Computed values

compound & symmetry & case & theory & result & experiment \\
\hline
Ti3SnN2 & P63/mmc & - & optB88-vdW & near-Fermi-level density of states (DOS, window half-width ≈ 0.4 eV) 0.568 states/eV per atom & - \\
KScPo$_{2}$ & P6$_{3}$/mmc & - & SG4 & calculated min. direct gap 1.053 eV & - \\
Pb$_{2}$GeSi & P3m1 & at the lattice parameters of Sn$_{2}$GeSi & DFT-LDA & calculated bandgap energy 0.00 eV & - \\
Cu$_{2}$ZnCdV$_{2}$O$_{8}$ & C2/m & under biaxial strain of +4.5% in the (001) plane & DFT (r2SCAN) & calculated min. direct gap 1.566 eV & - \\
AgTlSe$_{2}$ & R$\bar{3}$m & - & hybrid DFT (HSE06) & V/N 23.3 Å^3/atom & AgTlSe2 (P-31m): volume = 28.01 Å³/atom (diffraction) \\
LiCa2AlO4 & I-42m & - & DFT (r2SCAN) & lowest Γ-point phonon frequency excluding acoustic modes (imaginary reported as negative) -86.19 cm^-1; mean electronic dielectric constant ε$_{∞}$ 2.932; n$_{∞}$ (orientational average) 1.712; n$_{e}$ − n$_{o}$ 0.029 & - \\
SrCaF$_{4}$ & Cmmm & - & evGW@r2SCAN & calculated bandgap energy 11.55 eV & - \\
NaAu$_{2}$Cl$_{3}$ & I4/mmm & at the lattice parameters of NaAg$_{2}$Cl$_{3}$ & WC & near-Fermi-level density of states (DOS, window half-width ≈ 0.2 eV) 0.232 states/eV per atom & - \\